First-principles data

PET-MAD-S 1.6 (machine-learned potential) gives BiGaPt2Hf2 (space group I-42d) a lowest q = 0 optical phonon frequency ν_opt (minus sign if imaginary) of 74.61 cm-1.
PBEsol+DMFT predicts that a (110)-oriented surface of FeRuP4 (space group P2/m) (4.9 Å film) has a highest long-lived on-site d-electron moment in the paramagnetic (PM) phase of 0.130 μB and a largest instantaneous d-electron local moment of 1.633 μB.
DFT (r2SCAN) predicts that the point defect Sn_In (site 1 of 3) in Ga3In3P2Sb4 (space group Cm) (1 in 9) has an energy of substitution of 0.5 eV.
MACE-MPA-0 (machine-learned potential) gives PbSnGe6Se6Te2 (space group Pm) a ΔEf of -0.2 eV per atom.
r2SCAN-L gives Hf3ZrIr4Ni4 (space group Cm) a calculated bandgap of 0.0 eV.
DFT (PBEsol) gives the neutral point defect As_Be in BeSrAsH (space group P4/nmm) (32-atom cell) (remark: doubtful) a total spin moment per cell of 0.160 μB and a maximum atom-resolved spin moment of 0.015 μB.
hybrid DFT (HSE06) predicts that tetragonal PbTiO3 (space group P4mm) has a median of the optical transition energies of 8.008 eV.
EV93 gives the neutral point defect Vac_In in InBa3S4Cl (space group I4/mcm) (36-atom cell) (remark: doubtful) a calculated largest spacing between adjacent energy levels near the Fermi level of 1.728 eV.
MACE-MPA-0 (machine-learned potential) gives CsKCdPbO4 (space group P2/m) a shear sound speed (polycrystalline) of 2.059 km/s and an elastic Debye temperature θD of 263.3 K.
vdW-DF2 predicts that N substituting for O (site 1 of 3) in MgZn2O3 (space group Cc) (1 in 18) has a total spin moment per cell of 1 μB and a maximum atom-resolved spin moment of 0.679 μB.
hybrid DFT (HSE06) gives a (110) film of IrCu (about 8 Å thick ({110} on the underlying tetragonal axes), with Ag for the outermost Cu) a calculated bandgap of 0.0 eV.
DFT (r2SCAN) gives the neutral point defect Ge_i in ordered Ge0.4Si0.6 (space group I-4m2) (50-atom cell) a maximum host-atom displacement of 0.176 Å.
optB88-vdW gives WNb2TaO8 (space group Imm2) a D(E) averaged from about 0.4 eV below to about 0.4 eV above EF of 0.414 states/eV per atom.
SCAN gives a (010)-oriented surface of Hg5BeTe6 (space group Cm) (20.2 Å film) a calculated bandgap of 0.3 eV.
HSE06+D3(BJ) gives a two-dimensional crystal of BiNiZr (space group Cmcm) (1 layer) a calculated bandgap of 0.0 eV.
hybrid DFT (HSE06) predicts that the (100) surface of W2NiP3 (space group C2/m) (18.2 Å film) (remark: doubtful: it includes the strain energy of another functional's geometry) has a surface formation energy of 2.2 J/m2.
PBEsol+U gives ferric antimonate (space group Cmmm) a maximum atom-resolved spin moment of 4.415 μB.
PET-OMAD-S (machine-learned potential) gives MgTl2SiTe4 (space group I-42m) an average volume per atom of 30 A^3/atom.
DFT (r2SCAN) predicts that a (001)-oriented surface of orthorhombic yttrium monoaluminate (10.3 Å film) has an electron affinity χ of 2.1 eV.
Measurements on bulk BiTaO4 (P-1) find a band gap of 2.77 eV (powder, UV-visible diffuse reflectance). DFT (PBEsol) predicts that the (010) surface of BiTaO4 (space group Cm) (3.9 Å film) has a calculated bandgap of 3.3 eV.
In the lab, bulk Ta3Au (A15, Pm-3n) shows a band gap of 0 eV (a metal, no gap). hybrid DFT (HSE06) predicts that the (110) surface of Ta3Au (space group P4/mmm) (9.5 Å film) has a calculated bandgap of 0.0 eV.
hybrid DFT (HSE06) gives a (010)-oriented surface of WTa5 (space group Cmmm) (6.9 Å film) (remark: doubtful: it includes the strain energy of another functional's geometry) a surface formation energy of 2.7 J/m2.
DFT (r2SCAN) predicts that CdLiRbTe2 (space group I-4m2) has a compression modulus of 20 GPa.
DFT (PBEsol) gives the point defect Cu_Pd in Ga2Pd4ScMg (space group P4/mmm) (1 in 16) an energy of substitution of 1.1 eV.
r2SCAN+rVV10 gives the neutral point defect Vac_Br (1-fold site) in niobium oxide tribromide (space group P-421m) (40-atom cell) a total spin moment per cell of 1 μB and a maximum atom-resolved spin moment of 0.247 μB.
PET-OMat-S (machine-learned potential) gives Ni5Pd2Co7 (space group P3m1) a Voigt–Reuss–Hill shear modulus of 76.79 GPa, an E_Hill of 202.2 GPa, an elastic stiffness constant C11 of 306.8 GPa, an elastic stiffness constant C12 of 138.3 GPa, an elastic stiffness constant C13 of 109.5 GPa and an elastic stiffness constant C33 of 326.4 GPa.
TASK predicts that a (001)-oriented surface of ULiN2 (space group I41/amd) (11.0 Å film) has a D(E) averaged from about 0.2 eV below to about 0.2 eV above EF of 0.416 states/eV per atom, a spin polarization near EF of 100 % and a maximum atom-resolved spin moment of 1.216 μB.
As measured, In0.25Ga0.75N (alloy, wurtzite, P63mc) has a band gap of 2.71 eV (film, spectroscopic ellipsometry). hybrid DFT (HSE06) predicts that InGa3N4 (space group I-42m) has a calculated largest spacing between adjacent energy levels near the Fermi level of 2.171 eV and a calculated electronic gap between occupied and empty levels of 2.171 eV.
DFT (r2SCAN) gives the point defect Sb_Hf (next to 6 S) in a sheet of TiHf2S5Se (16.7% Sb) a z_max − z_min of the atomic positions of 3.067 Å, an average distance from the impurity site to the 6 nearest atoms of 2.571 Å and a ΔA_atom/A_atom of 0.942 %.
TPSS gives PbCd2Sn2SeTe4 (space group Cmmm) (remark: doubtful: it includes the strain energy of another functional's geometry) a ΔEf of -0.3 eV per atom.
hybrid DFT (HSE06) predicts that a (100)-oriented surface of AlIn2AsSb2 (space group I-4m2) (8.8 Å film) has an electron affinity χ of 3.7 eV.
DFT (r2SCAN) gives LiH3Si2O6 (space group Fdd2) a largest normal-mode wavenumber at the simulation cell's Brillouin-zone center of 3637 cm-1.